First-principles data

| Compound | Space group | System | Theory | Result | measured |
|---|---|---|---|---|---|
| Au2Sb | P6_3/mmc, #194 | - | HSE06 hybrid DFT | theoretical E_gap 0.00 eV | - |
| V4SiSb2 | I4/mcm, #140 | (101) face, film 10.5 angstroms in thickness | HSE06 hybrid DFT | E_vac − E_F 4.27 eV | - |
| SnGeSi2O8 | P1, #1 | - | MACE-MPA-0+D3(BJ) (machine-learned potential) | transverse sound velocity v_t of the polycrystalline aggregate 2.133 km s⁻¹; elastic-constant Debye temperature T_D 277.7 K | - |
| Rh2O3(II)-type Ga2O3 | - | (100) face, film 3.7 angstroms in thickness | vdW-DF-cx | electron affinity χ 4.67 eV | Ga2O3 (C2/m): electron affinity = 4 eV (single crystal, (100) face, photoemission spectroscopy) |